As measured, CoSbZr (F-43m) has a bulk modulus of 135 GPa. We ran PBEsol on half-Heusler CoSbZr and found that its compression modulus is 150 GPa. When MgY (Pm-3m) is measured, the bulk modulus is 42 GPa (Voigt average from measured stiffnesses). We ran PET-OMAD-S (machine-learned potential) on MgY (R3̄m) and found that its compression modulus is 41 GPa. In the lab, ClRb (Fm-3m) shows a bulk modulus of 15.6 GPa (ultrasonic). We ran PBEsol on B1 ClRb and found that its compression modulus is 17 GPa. Measurements on unstrained ZnS (sphalerite, F-43m) find a bulk modulus of 76.5 GPa (isothermal). We ran PBEsol on zinc-blende ZnS (F-43m) (+1% biaxial strain in the (001) plane) and found that its compression modulus is 78 GPa.